Simulation summary

Ag4NpO5 (I4/m) was studied in SevenNet-0 (machine-learned potential), where its bulk modulus K equals 59 GPa. Within PBEsol, Ti3Ir2PdZnIn2 (Amm2) is found to have an electronic density of states near the Fermi level (within about 0.2 eV) of 0.596 states/eV per atom. Within LDA, Co2CuAl (P4/mmm) is found to have an electronic density of states near the Fermi level (within about 0.2 eV) of 1.179 states/eV per atom, a mean Fermi speed of 1.973 10⁵ m/s, an electron spin polarization in an energy window around E_F of -74.39 % and a highest spin moment of any atom of 1.032 μB. MnPd6In (P4/mmm) was studied in SevenNet-0 (machine-learned potential), where its Voigt–Reuss–Hill shear modulus equals 41.74 GPa, its polycrystalline Young's modulus (Hill) equals 114.1 GPa, its elastic stiffness constant C11 equals 173.6 GPa, its elastic stiffness constant C12 equals 127.8 GPa, its elastic stiffness constant C13 equals 127.9 GPa and its elastic stiffness constant C33 equals 173.7 GPa. CrWB4 (P6/mmm) was studied in r²SCAN+SOC, where its magnetic moment per atom equals 0.36 μB/atom. Sn2TeSe6 (P-31m) was studied in r²SCAN+D3(BJ), where its volume equals 26.9 A^3/atom. RbZn2I5 (C2) was studied in r2SCAN, where its volume equals 42.0 A^3/atom. Within PBEsol, AlSb2GaN4 (I-4) is found to have an electronic density of states near the Fermi level (within about 0.2 eV) of 0.300 states/eV per atom. PdCu2Si (P4/mmm) was studied in RPA@r²SCAN, where its relative energy vs. the I4/mmm polymorph equals 17.25 meV per atom. Within PBEsol, RuCoNi2Si8 (R-3m) (at 6 GPa) is found to have a volume of 12.8 A^3/atom. VFe (P4/nmm) was studied in MS2 (remark: doubtful: it includes the strain energy of another functional's geometry), where its formation energy equals -0.14 eV per atom. TlMgBiI6 (P312) was studied in ωB97X, where its calculated minimum direct band gap equals 7.345 eV. Mn3FeNi4 (I4/mmm) was studied in SevenNet-0 (machine-learned potential) (remark: doubtful: it relaxed to a cell whose proportions differ from the given one's by over 8%; without LO-TO splitting), where its highest Γ-point phonon frequency equals 245 1/cm. Within SevenNet-l3i5 (machine-learned potential), HgGa2Te2Se2 (P1) is found to have a Voigt–Reuss–Hill shear modulus of 13.89 GPa, a polycrystalline Young's modulus (Hill) of 35.52 GPa, a VRH Poisson's ratio of 0.279, a polycrystalline P-wave velocity of 2.787 km/s, an aggregate shear-wave velocity V_S of 1.544 km/s and an elastic Debye temperature θ_D of 163.6 K. Hf3N4 (trihafnium tetranitride) (Pnma) was studied in MACE-MPA-0 (machine-learned potential), where its bulk modulus K equals 188 GPa. Measurements on Hf3N4 (I-43d) find a bulk modulus of 227 GPa (powder, compression measurements). CaScIn6 (P4/mmm) was studied in N12, where its formation energy equals -0.32 eV per atom.